Relaxed structures from a DFT study of interstitial Fe in GeO2 (P3121)

They can include metastable forms and reference structures, such as a clean host or a free molecule. Learned potentials proposed many of the starting structures, and made any amorphous part.

A periodic cell (FeGe24O48, charge -1, net moment 3 μB), relaxed in HSE06 with forces of up to 0.13 eV/Å left:
73
Lattice="-4.9875 -8.6387 0 -9.9751 0 0 0 0 -11.3487" pbc="T T T"
Ge -13.539 -6.473 -11.292
Ge -1.196 -1.977 -11.313
Ge -6.147 -1.891 -11.304
Fe -11.221 -7.009 -10.864
O -4.26 -4.882 -10.855
O -1.839 -0.44 -10.845
O -6.811 -0.37 -10.65
O -8.427 -4.535 -10.389
O -8.947 -7.339 -10.298
O -11.15 -3.052 -9.962
O -14.151 -7.575 -9.923
O -6.114 -2.932 -9.939
Ge -10.078 -4.437 -9.704
Ge -7.887 -8.533 -9.585
Ge -5.197 -4.348 -9.511
Ge -8.035 -0.091 -9.321
O -11.162 -5.836 -9.084
O -3.865 -1.218 -8.978
O -6.284 -5.532 -8.882
O -8.821 -1.554 -8.905
O -6.942 -8.107 -8.177
O -4.163 -3.9 -8.17
O -11.958 -8.221 -8.032
O -9.531 -4.09 -8.002
Ge -11.216 -6.704 -7.573
Ge -6.219 -6.652 -7.58
Ge -3.677 -2.322 -7.637
Ge -8.745 -2.639 -7.53
O -7.079 -2.834 -7.05
O -2.059 -2.517 -7.055
O -9.606 -7.01 -7.01
O -4.608 -6.957 -6.99
O -12.075 -5.941 -6.272
O -4.607 -1.758 -6.277
O -7.096 -6.025 -6.209
O -9.502 -1.869 -6.157
Ge -8.718 -6.317 -5.678
Ge -3.707 -6.248 -5.676
Ge -6.232 -2.048 -5.748
Ge -1.181 -1.997 -5.652
O -6.904 -0.504 -5.336
O -1.716 -0.425 -5.15
O -9.337 -4.81 -5.085
O -4.317 -4.715 -5.139
O -8.806 -7.443 -4.367
O -13.677 -7.299 -4.298
O -11.32 -3.063 -4.281
O -6.327 -3.018 -4.298
Ge -12.649 -8.629 -3.853
Ge -5.311 -4.321 -3.757
Ge -2.725 -0.011 -3.786
Ge -10.291 -4.345 -3.697
O -6.268 -5.677 -3.269
O -3.722 -1.352 -3.314
O -8.755 -1.197 -3.243
O -11.318 -5.593 -3.076
O -11.401 -8.318 -2.696
O -6.696 -8.269 -2.438
O -4.38 -3.856 -2.363
O -9.225 -3.82 -2.417
Ge -10.875 -6.824 -1.872
Ge -6.087 -6.734 -1.871
Ge -8.666 -2.27 -1.887
Ge -3.687 -2.338 -1.889
O -9.101 -6.728 -1.709
O -4.44 -6.992 -1.402
O -2.085 -2.653 -1.308
O -7.042 -2.49 -1.312
O -4.563 -1.558 -0.584
O -6.867 -6.052 -0.493
O -9.559 -1.651 -0.538
Ge -8.599 -5.949 -0.146
O -10.414 -5.325 -0.008

A periodic cell (FeGe24O48, charge +4, net moment 4 μB), relaxed in DD-RSH-CAM with forces of up to 0.16 eV/Å left:
73
Lattice="-4.9875 -8.6387 0 -9.9751 0 0 0 0 -11.3487" pbc="T T T"
Ge -8.675 -6.29 -11.263
Ge -6.122 -2.1 -11.272
Ge -11.127 -2.007 -11.257
O -4.494 -4.486 -10.882
O -9.272 -4.785 -10.761
O -6.716 -0.471 -10.83
O -1.787 -0.492 -10.778
O -13.216 -7.326 -10.204
O -8.791 -7.431 -10.008
O -11.261 -3.087 -9.935
O -6.32 -2.951 -9.814
Ge -10.232 -4.338 -9.392
Ge -5.317 -4.299 -9.364
Ge -2.762 -0.048 -9.43
Ge -7.592 -0.12 -9.296
O -11.129 -5.739 -8.925
O -6.265 -5.627 -8.857
O -8.673 -1.328 -8.864
O -3.801 -1.299 -8.897
O -6.769 -8.208 -8.102
O -4.254 -3.91 -8.091
O -11.611 -8.254 -8.014
O -9.279 -3.887 -8.031
Ge -3.666 -2.383 -7.57
Ge -11.086 -6.691 -7.497
Ge -6.146 -6.727 -7.527
Ge -8.647 -2.393 -7.476
O -2.04 -2.588 -7.064
O -4.52 -6.909 -7.01
O -7.065 -2.642 -6.867
O -9.517 -6.943 -6.834
O -12.011 -6.059 -6.212
O -4.508 -1.8 -6.185
O -9.553 -1.652 -6.213
O -6.972 -6.216 -6.076
Ge -1.207 -1.899 -5.753
Ge -13.612 -6.308 -5.666
Ge -8.604 -6.169 -5.646
Ge -6.092 -2.016 -5.6
O -1.932 -0.416 -5.196
O -9.026 -4.624 -5.101
O -4.185 -4.812 -5.01
O -6.641 -0.486 -5.014
O -13.683 -7.379 -4.309
O -11.209 -2.913 -4.346
O -6.11 -3.008 -4.173
O -8.89 -7.348 -4.031
Ge -10.134 -4.133 -3.865
Ge -5.258 -4.412 -3.762
Ge -2.754 -0.144 -3.752
Ge -7.735 -0.039 -3.79
O -10.965 -5.614 -3.513
O -6.317 -5.642 -3.25
O -3.809 -1.365 -3.18
O -8.688 -1.201 -3.022
Ge -10.225 -6.973 -2.862
O -11.581 -8.058 -2.501
O -6.806 -8.275 -2.421
O -9.253 -3.84 -2.43
O -4.226 -4.03 -2.219
Ge -6.237 -6.743 -1.928
Ge -8.635 -2.391 -1.773
Ge -3.627 -2.352 -1.789
O -4.613 -6.734 -1.373
O -7.016 -2.652 -1.263
O -2.043 -2.64 -1.267
O -9.82 -7.003 -1.146
Ge -3.843 -5.28 -0.869
O -12.193 -5.728 -0.808
O -7.183 -6.077 -0.674
Fe -11.754 -7.454 -0.56
O -4.567 -1.718 -0.52
O -9.509 -1.775 -0.436

A periodic cell (FeGe24O48, charge +3, net moment 5 μB), relaxed in DD-RSH-CAM:
73
Lattice="-4.9875 -8.6387 0 -9.9751 0 0 0 0 -11.3487" pbc="T T T"
Ge -3.792 -6.401 -11.311
Ge -8.375 -6.18 -11.335
O -8.931 -4.682 -10.758
O -1.749 -0.468 -10.772
O -4.236 -4.87 -10.738
O -6.679 -0.453 -10.747
Fe -10.702 -7.378 -10.403
O -13.924 -7.566 -10.05
O -8.737 -7.399 -10.061
O -11.119 -3.084 -10.068
O -6.2 -3.039 -10.036
Ge -10.016 -4.235 -9.495
Ge -7.916 -0.157 -9.474
Ge -5.238 -4.329 -9.429
Ge -2.695 -0.075 -9.41
O -10.848 -5.768 -9.15
O -6.288 -5.594 -8.93
O -3.783 -1.28 -8.9
O -8.742 -1.439 -8.813
O -11.591 -7.983 -8.595
O -6.786 -8.149 -8.091
O -4.249 -3.874 -8.111
O -9.256 -3.94 -8.003
Ge -11.092 -6.621 -7.58
Ge -6.204 -6.63 -7.545
Ge -3.652 -2.368 -7.546
Ge -8.621 -2.46 -7.399
O -2.02 -2.561 -7.057
O -4.589 -6.868 -7.028
O -6.98 -2.592 -6.981
O -9.561 -6.953 -6.949
O -12.106 -5.954 -6.425
O -7.098 -6.006 -6.226
O -4.505 -1.718 -6.213
O -9.52 -1.777 -6.131
Ge -3.695 -6.208 -5.72
Ge -1.193 -1.958 -5.67
Ge -8.671 -6.276 -5.613
Ge -6.099 -1.949 -5.639
O -4.23 -4.688 -5.155
O -6.752 -0.417 -5.208
O -1.796 -0.431 -5.183
O -9.357 -4.791 -5.1
O -13.618 -7.251 -4.359
O -8.73 -7.319 -4.251
O -11.281 -3 -4.303
O -6.209 -2.978 -4.277
Ge -12.673 -8.586 -3.846
Ge -5.188 -4.263 -3.789
Ge -2.741 -0.011 -3.82
Ge -10.233 -4.223 -3.738
O -6.17 -5.599 -3.327
O -3.738 -1.275 -3.246
O -8.705 -1.177 -3.234
O -11.236 -5.45 -3.033
O -11.643 -8.154 -2.51
O -6.731 -8.208 -2.479
O -9.215 -3.78 -2.43
O -4.253 -3.849 -2.402
Ge -6.027 -6.721 -2.06
Ge -11.164 -6.663 -1.879
Ge -8.612 -2.262 -1.914
Ge -3.603 -2.34 -1.912
O -4.427 -6.908 -1.456
O -7.005 -2.519 -1.367
O -2.001 -2.578 -1.347
O -9.734 -6.912 -0.865
O -6.851 -6.107 -0.646
O -4.481 -1.682 -0.559
O -9.467 -1.67 -0.529
O -12.023 -6.448 -0.308
Ge -6.067 -2.023 -0.049
Ge -11.087 -1.947 -0.029

A periodic cell (FeGe24O48, charge +2, net moment 4 μB), relaxed in DD-RSH-CAM with forces of up to 0.13 eV/Å left:
73
Lattice="-4.9875 -8.6387 0 -9.9751 0 0 0 0 -11.3487" pbc="T T T"
Ge -3.68 -6.368 -11.34
O -4.168 -4.846 -10.756
O -9.046 -4.722 -10.763
O -6.784 -0.537 -10.75
O -1.686 -0.466 -10.78
Fe -10.655 -7.448 -10.307
O -13.848 -7.498 -10.05
O -8.663 -7.383 -10.113
O -11.15 -3.079 -10.037
O -6.205 -3.097 -10.046
Ge -10.091 -4.28 -9.464
Ge -5.191 -4.348 -9.454
Ge -7.915 -0.144 -9.455
Ge -2.659 -0.037 -9.447
O -10.98 -5.729 -9.05
O -6.224 -5.612 -8.929
O -3.751 -1.246 -8.93
O -8.826 -1.383 -8.802
O -11.641 -8.067 -8.458
O -6.766 -8.152 -8.093
O -4.232 -3.844 -8.128
O -9.249 -3.929 -8.02
Ge -11.139 -6.652 -7.552
Ge -3.645 -2.329 -7.576
Ge -6.175 -6.638 -7.544
Ge -8.653 -2.436 -7.426
O -9.574 -6.954 -6.961
O -4.568 -6.881 -7.004
O -7.008 -2.561 -7.006
O -2.029 -2.538 -7.042
O -12.084 -5.998 -6.321
O -7.092 -6.014 -6.239
O -4.524 -1.696 -6.247
O -9.529 -1.781 -6.12
Ge -3.694 -6.233 -5.676
Ge -6.117 -1.927 -5.671
Ge -1.2 -1.95 -5.653
Ge -8.675 -6.275 -5.641
O -6.768 -0.407 -5.201
O -9.341 -4.783 -5.12
O -4.25 -4.708 -5.146
O -1.788 -0.424 -5.145
O -13.668 -7.288 -4.325
O -8.725 -7.309 -4.271
O -11.289 -3.015 -4.306
O -6.212 -2.962 -4.308
Ge -12.678 -8.595 -3.82
Ge -7.717 -8.612 -3.784
Ge -10.256 -4.263 -3.761
Ge -5.203 -4.246 -3.789
O -6.184 -5.569 -3.298
O -8.695 -1.212 -3.232
O -3.729 -1.238 -3.215
O -11.258 -5.503 -3.101
O -11.638 -8.167 -2.504
O -6.714 -8.159 -2.455
O -9.244 -3.817 -2.447
O -4.256 -3.82 -2.418
Ge -6.025 -6.667 -2.004
Ge -11.091 -6.677 -1.893
Ge -8.616 -2.312 -1.923
Ge -3.63 -2.316 -1.887
O -4.416 -6.88 -1.443
O -7.012 -2.594 -1.381
O -2.027 -2.567 -1.328
O -9.543 -6.898 -1.15
O -6.844 -6.03 -0.607
O -9.466 -1.726 -0.538
O -4.532 -1.688 -0.544
O -11.937 -6.387 -0.361
Ge -8.421 -6.171 -0.051
Ge -11.08 -1.974 -0.014
Ge -6.125 -2.045 -0.038

A periodic cell (FeGe24O48, charge +1, net moment 3 μB), relaxed in DD-RSH-CAM with forces of up to 0.18 eV/Å left:
73
Lattice="-4.9875 -8.6387 0 -9.9751 0 0 0 0 -11.3487" pbc="T T T"
Fe -9.834 -8.542 -11.327
Ge -8.48 -6.042 -11.346
Ge -1.136 -1.945 -11.313
O -4.216 -4.805 -10.761
O -6.688 -0.679 -10.77
O -9.142 -4.598 -10.743
O -1.651 -0.406 -10.747
O -13.622 -7.419 -10.08
O -8.627 -7.353 -10.144
O -6.353 -3.287 -9.97
O -11.221 -3.004 -9.963
Ge -7.601 -8.601 -9.398
Ge -5.192 -4.424 -9.401
Ge -10.198 -4.258 -9.405
Ge -7.686 -0.046 -9.449
O -11.12 -5.631 -8.958
O -3.721 -1.21 -8.952
O -6.139 -5.743 -8.869
O -8.702 -1.296 -8.892
O -11.63 -8.196 -8.181
O -4.251 -3.821 -8.112
O -6.722 -8.207 -7.997
O -9.257 -3.839 -8.036
Ge -11.051 -6.685 -7.594
Ge -3.641 -2.302 -7.595
Ge -6.067 -6.715 -7.453
Ge -8.631 -2.333 -7.51
O -2.026 -2.512 -7.065
O -9.442 -6.908 -7.042
O -7.013 -2.545 -6.997
O -4.457 -6.955 -6.943
O -11.937 -6.07 -6.26
O -6.976 -6.047 -6.167
O -9.526 -1.688 -6.196
O -4.508 -1.7 -6.242
Ge -8.603 -6.28 -5.673
Ge -6.105 -1.944 -5.669
Ge -1.174 -1.927 -5.691
Ge -13.52 -6.286 -5.645
O -9.219 -4.76 -5.172
O -4.16 -4.762 -5.153
O -6.693 -0.441 -5.093
O -1.778 -0.445 -5.08
O -11.267 -3.049 -4.39
O -13.602 -7.311 -4.268
O -8.73 -7.328 -4.311
O -6.175 -3.038 -4.346
Ge -10.25 -4.322 -3.878
Ge -7.741 -8.611 -3.751
Ge -5.173 -4.327 -3.836
Ge -12.641 -8.63 -3.746
O -11.195 -5.644 -3.327
O -6.149 -5.639 -3.327
O -8.69 -1.265 -3.243
O -3.779 -1.224 -3.159
O -9.368 -3.877 -2.474
O -11.659 -8.181 -2.384
O -6.795 -8.137 -2.388
O -4.242 -3.875 -2.45
Ge -8.72 -2.386 -1.954
Ge -11.119 -6.608 -1.926
Ge -6.075 -6.646 -1.944
Ge -3.672 -2.37 -1.889
O -4.49 -6.912 -1.36
O -7.143 -2.794 -1.4
O -2.103 -2.547 -1.252
O -9.537 -6.86 -1.175
O -11.996 -5.984 -0.592
O -6.918 -5.868 -0.638
O -4.722 -1.839 -0.561
O -9.525 -1.745 -0.578
Ge -13.587 -6.287 -0.024
Ge -6.335 -2.31 0

A periodic cell (FeGe24O48, net moment 2 μB), relaxed in DD-RSH-CAM with forces of up to 0.24 eV/Å left:
73
Lattice="-4.9875 -8.6387 0 -9.9751 0 0 0 0 -11.3487" pbc="T T T"
Ge -11.053 -2.017 -11.339
Ge -6.045 -1.9 -11.314
O -8.705 -4.43 -10.877
O -4.142 -4.858 -10.788
O -1.663 -0.518 -10.763
O -6.578 -0.392 -10.613
Fe -10.578 -6.774 -10.239
O -13.725 -7.48 -10.051
O -8.627 -7.392 -10.141
O -11.098 -3.148 -10.059
O -6.092 -3.03 -10.035
Ge -10.02 -4.442 -9.621
Ge -5.151 -4.347 -9.484
Ge -2.678 -0.021 -9.482
Ge -7.78 -0.094 -9.376
O -8.72 -1.444 -8.963
O -6.184 -5.599 -8.94
O -3.715 -1.269 -8.911
O -11.436 -5.709 -8.763
O -6.731 -8.162 -8.127
O -9.286 -3.979 -8.102
O -4.227 -3.866 -8.12
O -11.88 -8.246 -7.987
Ge -6.17 -6.641 -7.577
Ge -8.666 -2.479 -7.576
Ge -3.661 -2.346 -7.571
Ge -11.297 -6.719 -7.388
O -9.646 -6.947 -6.967
O -4.581 -6.84 -6.962
O -7.055 -2.635 -7.009
O -2.07 -2.582 -6.994
O -7.118 -6.011 -6.294
O -9.53 -1.753 -6.281
O -4.582 -1.722 -6.259
O -12.081 -6.116 -6.001
Ge -8.7 -6.281 -5.696
Ge -6.185 -1.942 -5.699
Ge -1.155 -1.934 -5.7
Ge -3.758 -6.257 -5.573
O -6.814 -0.427 -5.191
O -1.758 -0.413 -5.193
O -9.31 -4.784 -5.123
O -4.291 -4.713 -5.074
O -8.713 -7.351 -4.358
O -13.828 -7.374 -4.273
O -6.254 -2.958 -4.309
O -11.186 -2.944 -4.312
Ge -12.728 -8.612 -3.814
Ge -7.683 -8.607 -3.822
Ge -10.215 -4.243 -3.767
Ge -5.257 -4.228 -3.738
O -3.674 -1.255 -3.251
O -6.212 -5.557 -3.239
O -11.309 -5.423 -3.157
O -8.676 -1.275 -3.235
O -11.662 -8.129 -2.556
O -6.644 -8.184 -2.524
O -9.17 -3.818 -2.466
O -4.295 -3.773 -2.391
Ge -11.019 -6.649 -1.999
Ge -6.075 -6.68 -1.943
Ge -8.572 -2.323 -1.878
Ge -3.595 -2.29 -1.887
O -9.345 -6.77 -1.658
O -4.439 -6.884 -1.425
O -2.004 -2.589 -1.331
O -6.956 -2.429 -1.317
O -6.926 -6.13 -0.576
O -9.48 -1.678 -0.578
O -4.459 -1.62 -0.551
O -11.9 -6.32 -0.492
Ge -8.603 -6.095 -0.146
Ge -13.592 -6.377 -0.018

A periodic cell (FeGe24O48, charge -2), relaxed in DD-RSH-CAM with forces of up to 0.12 eV/Å left:
73
Lattice="-4.9875 -8.6387 0 -9.9751 0 0 0 0 -11.3487" pbc="T T T"
O -10.381 -5.338 -11.346
Ge -1.22 -2.015 -11.291
Ge -6.198 -1.794 -11.268
Ge -13.486 -6.419 -11.186
Fe -11.184 -6.99 -10.92
O -4.337 -4.878 -10.821
O -1.878 -0.517 -10.792
O -6.845 -0.326 -10.573
O -8.985 -7.381 -10.406
O -8.407 -4.61 -10.382
O -11.072 -3.101 -9.987
O -6.113 -2.87 -9.955
O -14.147 -7.543 -9.851
Ge -10.051 -4.513 -9.748
Ge -7.931 -8.503 -9.624
Ge -5.229 -4.279 -9.517
Ge -8.042 -0.05 -9.28
O -11.061 -5.935 -9.107
O -8.79 -1.524 -8.865
O -3.869 -1.14 -8.918
O -6.279 -5.406 -8.8
O -6.992 -7.98 -8.273
O -4.157 -3.813 -8.237
O -9.566 -4.093 -8.061
O -12.01 -8.192 -7.981
Ge -11.219 -6.712 -7.588
Ge -6.247 -6.597 -7.602
Ge -8.786 -2.668 -7.57
Ge -3.708 -2.28 -7.635
O -7.157 -2.934 -7.06
O -4.682 -6.917 -6.964
O -2.136 -2.459 -6.996
O -9.676 -7.022 -6.91
O -12.143 -5.898 -6.387
O -4.707 -1.816 -6.318
O -7.145 -6.051 -6.241
O -9.563 -1.967 -6.2
Ge -6.302 -2.148 -5.797
Ge -3.707 -6.248 -5.708
Ge -8.72 -6.344 -5.649
Ge -1.193 -2.065 -5.619
O -7.061 -0.666 -5.443
O -4.31 -4.762 -5.099
O -1.65 -0.516 -5.052
O -9.313 -4.869 -5.026
O -8.669 -7.477 -4.381
O -13.585 -7.321 -4.385
O -6.313 -3.087 -4.351
O -11.294 -3.165 -4.306
Ge -7.593 -0.009 -3.946
Ge -7.61 -8.633 -3.724
Ge -10.272 -4.41 -3.657
Ge -5.289 -4.33 -3.747
O -6.179 -5.667 -3.185
O -3.619 -1.293 -3.216
O -8.688 -1.107 -3.195
O -11.179 -8.331 -3.056
O -11.233 -5.657 -3.043
O -9.225 -3.729 -2.46
O -6.587 -8.219 -2.424
O -4.412 -3.76 -2.391
Ge -10.802 -7 -1.899
Ge -8.694 -2.208 -1.893
Ge -6.025 -6.709 -1.791
O -9.028 -6.647 -1.786
Ge -3.724 -2.296 -1.841
O -4.41 -6.924 -1.29
O -2.181 -2.667 -1.211
O -7.116 -2.383 -1.238
O -9.653 -1.641 -0.597
O -4.635 -1.534 -0.584
O -6.885 -6.097 -0.457
Ge -8.625 -5.958 -0.199

A periodic cell (FeGe24O48, charge -2, net moment 4 μB), relaxed in DD-RSH-CAM with forces of up to 0.16 eV/Å left:
73
Lattice="-4.9875 -8.6387 0 -9.9751 0 0 0 0 -11.3487" pbc="T T T"
O -10.346 -5.329 -11.329
Ge -1.208 -2.021 -11.296
Ge -6.22 -1.851 -11.26
Ge -13.577 -6.415 -11.177
Fe -11.187 -7.058 -10.879
O -4.425 -4.869 -10.827
O -1.863 -0.526 -10.793
O -6.887 -0.377 -10.585
O -8.926 -7.374 -10.371
O -8.378 -4.608 -10.368
O -11.053 -3.088 -9.982
O -14.243 -7.582 -9.854
O -6.149 -2.874 -9.91
Ge -10.017 -4.484 -9.73
Ge -7.89 -8.515 -9.604
Ge -5.27 -4.287 -9.486
Ge -8.092 -0.044 -9.288
O -11.039 -5.853 -9.062
O -3.859 -1.147 -8.921
O -6.292 -5.437 -8.772
O -8.8 -1.52 -8.841
O -6.966 -8.027 -8.231
O -4.172 -3.82 -8.228
O -12.007 -8.134 -8.049
O -9.527 -4.078 -8.043
Ge -11.217 -6.672 -7.577
Ge -6.234 -6.629 -7.577
Ge -3.703 -2.286 -7.637
Ge -8.765 -2.657 -7.544
O -7.132 -2.929 -7.056
O -2.126 -2.464 -7.009
O -9.685 -7.027 -6.897
O -4.663 -6.929 -6.949
O -12.144 -5.881 -6.37
O -4.686 -1.811 -6.311
O -7.135 -6.07 -6.226
O -9.554 -1.948 -6.185
Ge -6.283 -2.138 -5.794
Ge -3.706 -6.239 -5.693
Ge -8.717 -6.345 -5.646
Ge -1.192 -2.049 -5.632
O -7.076 -0.663 -5.482
O -9.293 -4.849 -5.056
O -4.323 -4.756 -5.096
O -1.671 -0.507 -5.065
O -8.681 -7.472 -4.375
O -13.579 -7.316 -4.376
O -11.29 -3.145 -4.317
O -6.311 -3.068 -4.343
Ge -7.573 -0.004 -3.972
Ge -10.259 -4.391 -3.694
Ge -5.302 -4.326 -3.743
Ge -2.643 -0.005 -3.731
O -6.199 -5.667 -3.201
O -3.63 -1.308 -3.215
O -8.662 -1.089 -3.194
O -11.124 -8.326 -3.145
O -11.215 -5.652 -3.109
O -9.22 -3.718 -2.492
O -6.611 -8.229 -2.43
O -4.42 -3.77 -2.385
Ge -10.782 -6.988 -1.965
Ge -8.687 -2.208 -1.91
Ge -6.056 -6.713 -1.81
O -9.003 -6.625 -1.792
Ge -3.732 -2.305 -1.833
O -4.444 -6.935 -1.305
O -7.115 -2.418 -1.251
O -2.183 -2.668 -1.21
O -9.642 -1.652 -0.607
O -4.655 -1.562 -0.569
O -6.874 -6.092 -0.458
Ge -8.605 -5.956 -0.193

A periodic cell (FeGe24O48, net moment 4 μB), relaxed in DD-RSH-CAM with forces of up to 0.13 eV/Å left:
73
Lattice="-4.9875 -8.6387 0 -9.9751 0 0 0 0 -11.3487" pbc="T T T"
Ge -1.141 -1.931 -11.282
O -6.606 -0.519 -10.759
O -4.087 -4.781 -10.74
O -1.685 -0.419 -10.712
O -8.781 -4.403 -10.323
O -13.615 -7.392 -10.053
O -8.692 -7.425 -10.039
O -6.147 -3.084 -10
O -11.187 -3.005 -9.952
Ge -12.623 -8.624 -9.433
Ge -7.631 -8.577 -9.357
Ge -5.124 -4.347 -9.443
Ge -10.111 -4.166 -9.285
O -6.19 -5.582 -8.939
O -11.08 -5.544 -8.92
O -3.64 -1.261 -8.876
O -8.614 -1.26 -8.849
O -11.593 -8.132 -8.157
O -4.221 -3.818 -8.075
O -6.668 -8.132 -8.016
O -9.442 -3.684 -7.783
Ge -11.017 -6.616 -7.581
Ge -6.082 -6.59 -7.56
Ge -3.602 -2.315 -7.522
Ge -8.636 -2.228 -7.417
O -4.422 -6.694 -7.177
O -9.405 -6.81 -7.037
O -7.033 -2.563 -6.929
O -2.007 -2.478 -6.928
O -11.931 -6.082 -6.226
O -6.933 -5.976 -6.2
O -4.521 -1.691 -6.209
O -9.516 -1.514 -6.123
Ge -13.567 -6.263 -5.743
Ge -8.546 -6.227 -5.664
Ge -6.099 -1.966 -5.618
Ge -1.134 -1.889 -5.564
O -9.164 -4.75 -5.052
O -4.112 -4.784 -5.05
O -6.767 -0.492 -5.059
O -1.723 -0.414 -4.938
O -13.932 -7.507 -4.627
O -8.715 -7.336 -4.379
O -11.215 -3.074 -4.321
O -6.145 -3.063 -4.304
Ge -8.013 -0.119 -3.937
Ge -10.257 -4.385 -3.779
Ge -5.169 -4.36 -3.766
Ge -7.778 -8.572 -3.67
O -11.296 -5.677 -3.353
O -8.897 -1.496 -3.397
O -6.19 -5.632 -3.263
O -3.687 -1.34 -3.249
O -12.422 -8.14 -2.468
O -9.376 -3.941 -2.352
O -4.274 -3.88 -2.364
O -6.916 -8.061 -2.271
Ge -11.294 -6.886 -2.121
O -9.877 -7.767 -1.927
Ge -8.752 -2.395 -1.94
Ge -3.644 -2.365 -1.887
Ge -6.224 -6.552 -1.798
O -7.128 -2.596 -1.39
O -4.628 -6.857 -1.267
O -2.083 -2.55 -1.234
O -11.968 -6.187 -0.664
O -9.544 -1.706 -0.585
O -4.637 -1.706 -0.598
O -7.026 -5.726 -0.541
Fe -9.731 -8.248 -0.118
Ge -8.753 -5.781 -0.087
Ge -13.56 -6.298 -0.04
Ge -6.238 -2.115 -0.028

A periodic cell (FeGe24O48, charge -2, net moment 2 μB), relaxed in DD-RSH-CAM with forces of up to 0.13 eV/Å left:
73
Lattice="-4.9875 -8.6387 0 -9.9751 0 0 0 0 -11.3487" pbc="T T T"
O -10.336 -5.353 -11.337
Ge -1.205 -2.028 -11.305
Ge -6.235 -1.808 -11.253
Ge -13.615 -6.362 -11.162
Fe -11.229 -6.988 -10.928
O -4.512 -4.836 -10.829
O -1.832 -0.524 -10.797
O -6.913 -0.322 -10.611
O -8.375 -4.611 -10.372
O -8.87 -7.366 -10.332
O -11.048 -3.106 -9.998
O -6.181 -2.813 -9.882
O -14.253 -7.55 -9.839
Ge -10.01 -4.498 -9.734
Ge -7.847 -8.522 -9.591
Ge -5.329 -4.253 -9.473
Ge -8.096 -0.018 -9.295
O -11.053 -5.867 -9.083
O -8.797 -1.502 -8.85
O -3.82 -1.157 -8.924
O -6.326 -5.42 -8.742
O -6.908 -8.048 -8.222
O -4.202 -3.817 -8.228
O -12.006 -8.145 -8.045
O -9.536 -4.068 -8.049
Ge -11.208 -6.685 -7.59
Ge -6.213 -6.632 -7.567
Ge -8.774 -2.641 -7.553
Ge -3.698 -2.295 -7.64
O -7.146 -2.919 -7.049
O -2.127 -2.506 -7.006
O -9.66 -7.022 -6.933
O -4.634 -6.909 -6.949
O -12.111 -5.9 -6.357
O -4.683 -1.8 -6.321
O -7.111 -6.113 -6.199
O -9.564 -1.931 -6.195
Ge -6.278 -2.128 -5.799
Ge -8.71 -6.357 -5.659
Ge -3.679 -6.238 -5.682
Ge -1.2 -2.059 -5.635
O -7.048 -0.645 -5.466
O -9.273 -4.853 -5.074
O -4.29 -4.75 -5.088
O -1.71 -0.525 -5.075
O -8.715 -7.481 -4.379
O -13.567 -7.316 -4.362
O -6.293 -3.062 -4.35
O -11.278 -3.157 -4.319
Ge -7.579 -0.017 -3.954
Ge -10.241 -4.404 -3.711
Ge -5.288 -4.321 -3.748
Ge -2.666 -0.006 -3.733
O -6.196 -5.662 -3.226
O -3.646 -1.306 -3.199
O -8.667 -1.128 -3.215
O -11.159 -8.368 -3.063
O -11.181 -5.681 -3.133
O -6.605 -8.224 -2.457
O -9.207 -3.751 -2.491
O -4.422 -3.771 -2.378
Ge -10.783 -6.994 -1.956
Ge -8.679 -2.233 -1.916
O -9.013 -6.704 -1.76
Ge -6.054 -6.708 -1.834
Ge -3.75 -2.302 -1.817
O -4.452 -6.918 -1.302
O -2.199 -2.673 -1.202
O -7.113 -2.422 -1.238
O -9.644 -1.666 -0.627
O -4.663 -1.55 -0.554
O -6.881 -6.07 -0.494
Ge -8.6 -5.986 -0.174

A periodic cell (FeGe24O48, charge -1, net moment 1 μB), relaxed in DD-RSH-CAM:
73
Lattice="-4.9875 -8.6387 0 -9.9751 0 0 0 0 -11.3487" pbc="T T T"
O -10.396 -5.406 -11.315
Ge -1.203 -2.002 -11.305
Ge -6.162 -1.875 -11.295
Ge -13.517 -6.51 -11.247
Fe -11.148 -7.084 -10.854
O -4.237 -4.946 -10.81
O -1.853 -0.504 -10.796
O -6.8 -0.381 -10.594
O -8.962 -7.397 -10.356
O -8.437 -4.605 -10.378
O -11.091 -3.108 -10.013
O -6.075 -2.957 -9.995
O -14.107 -7.604 -9.917
Ge -10.069 -4.495 -9.711
Ge -7.898 -8.539 -9.595
Ge -5.174 -4.344 -9.522
Ge -8.012 -0.097 -9.291
O -11.116 -5.857 -9.053
O -8.78 -1.544 -8.876
O -3.857 -1.185 -8.942
O -6.245 -5.482 -8.85
O -6.973 -8.027 -8.235
O -4.156 -3.845 -8.219
O -11.964 -8.187 -8.031
O -9.537 -4.074 -8.04
Ge -11.226 -6.697 -7.56
Ge -6.244 -6.619 -7.592
Ge -3.701 -2.302 -7.638
Ge -8.768 -2.65 -7.545
O -4.669 -6.925 -6.969
O -7.135 -2.849 -7.03
O -2.117 -2.47 -7.022
O -9.658 -6.995 -6.945
O -12.135 -5.952 -6.315
O -4.672 -1.796 -6.315
O -7.142 -6.037 -6.246
O -9.554 -1.901 -6.204
Ge -6.263 -2.091 -5.761
Ge -8.725 -6.32 -5.667
Ge -3.73 -6.26 -5.689
Ge -1.196 -1.996 -5.658
O -6.934 -0.576 -5.339
O -9.328 -4.837 -5.06
O -4.316 -4.761 -5.102
O -1.703 -0.456 -5.107
O -8.732 -7.435 -4.374
O -13.646 -7.33 -4.355
O -11.286 -3.073 -4.319
O -6.293 -3.053 -4.331
Ge -12.635 -8.634 -3.89
Ge -7.667 -8.622 -3.766
Ge -10.269 -4.321 -3.713
Ge -5.284 -4.315 -3.748
O -3.665 -1.292 -3.263
O -6.197 -5.648 -3.201
O -8.708 -1.163 -3.216
O -11.272 -5.553 -3.085
O -11.373 -8.263 -2.805
O -6.658 -8.209 -2.451
O -9.235 -3.752 -2.454
O -4.38 -3.777 -2.392
Ge -10.87 -6.813 -1.939
Ge -3.7 -2.293 -1.878
Ge -8.683 -2.236 -1.889
Ge -6.059 -6.714 -1.835
O -9.13 -6.717 -1.705
O -4.438 -6.964 -1.339
O -2.141 -2.625 -1.26
O -7.098 -2.426 -1.264
O -9.614 -1.656 -0.579
O -4.615 -1.546 -0.609
O -6.91 -6.096 -0.497
Ge -8.623 -5.98 -0.146
